Computed values

According to r²SCAN, AgCuSc$_{2}$S$_{4}$ in I$\bar{4}$2m, #121 has a formation energy from the elements of -1.34 eV/atom.
According to PET-OMat-S (machine-learned potential), CuZn$_{2}$AlSe$_{4}$ in I$\bar{4}$2m, #121 has a V/N of 22.9 A^3/atom.
According to HSE12, Rh$_{2}$As in Fm$\bar{3}$m, #225 has a V/N of 15.0 A^3/atom.
According to MS1, Ba$_{2}$SnS$_{4}$ in P2$_{1}$/m, #11 has a V/N of 30.7 A^3/atom. In experiments on Ba2SnS4 (Pna21), the volume is 29.54 Å³/atom (diffraction).
According to r2SCAN+rVV10, TiNb$_{2}$Mn$_{3}$ in P4/mmm, #123 (uniaxial [100] strain of -1%) has a net magnetic moment μ of 0.08 μ_B/atom.
According to LDA, Na$_{2}$LiInBr$_{2}$Cl$_{4}$ in P1, #1 has a V/N of 24.2 A^3/atom.
At the PBEsol level, Mg$_{4}$BiSbN$_{6}$ in Cm, #8 shows a transverse wave speed c$_{T}$ in a polycrystalline solid of 3.260 km s⁻¹ and a Debye temperature derived from elastic moduli of 449.8 K.
At the HSE06 level, LuAgCuZn$_{3}$ in Amm2, #38 shows a near-Fermi-level density of states (DOS, window half-width ≈ 0.4 eV) of 0.354 states/eV per atom.